PdNa2C2 (space group P-3m1, trigonal), +2% biaxial strain in the (0001) plane / GLLB-SC / calculated band gap 2.2 eV [observed: unstrained PdNa2C2 (P-3m1): smallest direct gap = 2.09 eV (powder, diffuse reflectance)]
ordered Mg0.5Zn0.5O (space group R3m, rhombohedral), +2.4% biaxial strain in the (0001) plane / r²SCAN+D3(BJ)-ATM (remark: doubtful) / hole mass (harmonic mean over directions) 0.778 m_e